DFT results

At the MACE-MPA-0 (machine-learned potential) level, calcium magnesium lead germanide (Ca2MgPbGe2) in P-4m2 (P-4m2-ordered, unlike-pair fraction 67%) shows a cell volume per atom of 28.5 Å³ per atom.
At the MACE-MPA-0 (machine-learned potential) level, the Fe-Pt compound Fe4Pt in I4/mmm shows a Voigt–Reuss–Hill shear modulus of 68.87 GPa, a Young's modulus (Voigt–Reuss–Hill average) of 184.2 GPa, a Poisson's ratio (Hill) of 0.337, an isotropic aggregate VP of 5.081 km/s, a shear sound speed (polycrystalline) of 2.519 km/s and a Debye temperature from elastic constants of 359.8 K.
At the WC level, a sheet of CrTaTe4 shows a N(E) within ~0.2 eV of EF of 0.353 states/eV per atom, a spin polarization ratio near the Fermi energy of -32.17 % and a maximum local spin moment of 2.497 Bohr magnetons.
According to LDA, a two-dimensional (2D) nanosheet of Sn2Hf2S3Se5 has an electron affinity χ of 5.48 eV.
According to PBEsol, diamond-structure lead has a crystal density of 8.370 g cm⁻³, a ⟨dNN⟩ of 2.989 Å, a cell parameter a of 6.902 Å and a mean Pb-site bond distance (CN = 4) of 2.989 Å. As measured, Pb (Fm-3m) has a density of 11340 kg/m³, or 11.34 g/cm³ (sheet).
According to PBE, ruthenium platinum palladium silicide (Ru3PtPdSi5) in P4mm (remark: doubtful) has a N(E) within ~0.2 eV of EF of 0.263 states/eV per atom.
According to MACE-MPA-0 (machine-learned potential), scandium lead tantalum oxide (ScPb2TaO6) in Pmm2 (remark: without LO-TO splitting) has a highest-frequency Γ mode without LO–TO splitting of 704 cm⁻¹. Measurements on ScPb2TaO6 (Fm-3m) find a highest zone-centre phonon of 830 cm⁻¹ (Raman scattering).
According to PBEsol, the Cu-Sn compound CuSn4 in Ccce (biaxially strained by +3% in the (010) plane) (remark: doubtful: the k-mesh, or the interpolation on it, may be too coarse) has a cell volume per atom of 23.8 Å³ per atom.
According to PBEsol, titanium molybdenum sulfide (TiMoS5) in Pmn21 (external pressure of 3 GPa) has a N(E) within ~0.4 eV of EF of 0.575 states/eV per atom.
At the PBE level, Mg2SnGeO6 in R3 (-2% biaxial strain in the (11-20) plane) (remark: doubtful) shows a direction-averaged hole mass mh (harmonic mean) of 2.022 m_e.
According to RPBE, Mn2OS in P-4m2 (remark: doubtful: it includes the strain energy of another functional's geometry) has an E_form of -1.07 eV/atom.
At the PBEsol level, silver tantalum niobium oxide (Ag2TaNbO6) in R3 (biaxially strained by +3% in the (0001) plane) shows an ε⊥ (normal to the (0001) plane) of -3.168 %.
According to PBE+D3(BJ), SnGeSi2O8 in Pm (external pressure of 7.5 GPa) has a direction-averaged hole mass mh (harmonic mean) of 1.513 m_e.
According to PET-MAD-S 1.6 (machine-learned potential), GaN (gallium nitride) has a lowest zone-center optical phonon frequency (negative if imaginary) of 142.1 cm⁻¹.
At the r²SCAN+D3(BJ) level, ZnGa2S4 in I-42m shows a crystal density of 3.885 g cm⁻³, a ⟨dNN⟩ of 2.290 Å, a cell parameter a of 5.160 Å, a lattice constant c of 10.69 Å and a shortest Ga nearest-neighbor distance of 2.285 Å. Measurements on ZnGa2S4 (I-42m) find a = 5.297 Å (tetragonal, powder, XRD). Measurements on ZnGa2S4 (phase not stated) find a density of 3.8 g/cm³ (structure assignment uncertain).
According to PBEsol, cesium thallium fluoride (Cs4TlF5) in C2/m (remark: without LO-TO splitting) has a highest-frequency Γ mode without LO–TO splitting of 225 cm⁻¹.
According to PBE+D3, BiZn3PAs2 in P-6m2 (remark: doubtful: it includes the strain energy of another functional's geometry) has an E_form of 0.16 eV/atom.
According to r²SCAN+D3(BJ)-ATM, fluorite-type SrCl2 in Fm-3m (+2% biaxial strain in the (001) plane) has a direction-averaged hole mass mh (harmonic mean) of 1.058 m_e, an E_strained − E_unstrained of 5.793 meV/atom and an average in-plane stress (tensile positive) of 1.605 GPa.
According to PBEsol, CaCdZnSb2 in P3m1 (-1% biaxial strain in the (0001) plane) has an ε⊥ (normal to the (0001) plane) of 0.794 %.
According to PBEsol, a two-dimensional (2D) nanosheet of MoCoS2Se2 has a total magnetic moment per atom of 0.16 μB/atom.
At the r2SCAN level, CdZnSSe in P3m1 (+0.75% biaxial strain in the (0001) plane) shows a cell volume per atom of 24.3 Å³ per atom.
According to HSE06@PBE, indium gallium aluminum nitride (InGa3Al2N6) in P3m1 (biaxially strained by +1% in the (11-20) plane) has a computed lowest direct bandgap of 2.057 eV.
At the PBE level, Ba4PbO5 in I4/mmm (on the lattice of Ba4CaO5) shows a computed lowest direct bandgap of 1.208 eV.
At the GFN1-xTB (tight binding) level, CuPt-ordered Ga2PAs in R3m (biaxially strained by +0.75% in the (11-20) plane) shows a lowest zone-center optical phonon frequency (negative if imaginary) of 59.72 cm⁻¹.
At the PBEsol level, Sn6SiO8 in P63mc shows an E_form of -1.65 eV/atom.
According to LDA, C49 titanium disilicide in Cmcm (+3% shear, axes [100] and [010]) has a ⟨dNN⟩ of 2.468 Å, a minimum first-shell coordination distance d_min of Si of 2.379 Å and a maximum distance from Si to its first-shell neighbors of 3.107 Å.
According to MACE-MPA-0 (machine-learned potential), sodium titanium molybdenum oxide (Na2TiMoO6) in P4/mmm has a Voigt–Reuss–Hill shear modulus of 93.39 GPa, a Young's modulus (Voigt–Reuss–Hill average) of 236.4 GPa, an elastic constant C11 of 366.6 GPa, an elastic constant C12 of 79.48 GPa, an elastic constant C13 of 79.86 GPa and an elastic constant C33 of 304.9 GPa.
At the HSE06 level, a two-dimensional (2D) nanosheet of PtSSe (remark: doubtful) shows an electron affinity χ of 4.00 eV.
At the optB88-vdW level, Sn4STe3 in Pm (remark: doubtful: the gap is so narrow that the bands may be inverted) shows an electron band mass of 0.18 m_e.
According to LDA, ScHf2Nb in Pmm2 has a N(E) within ~0.2 eV of EF of 0.975 states/eV per atom and an avg. Fermi velocity vF of 2.859 10⁵ m/s.
At the revPBE level, alpha-quartz GeO2 in P3221 (+1% biaxial strain in the (0001) plane) shows an electron band mass of 0.43 m_e.
According to CHGNet 0.3.0 (machine-learned potential), cubic barium titanate in Pm-3m (+1.8% shear, axes [001] and [110]) has an E_strained − E_unstrained of 1.234 meV/atom and a shear stress component of 1.687 GPa.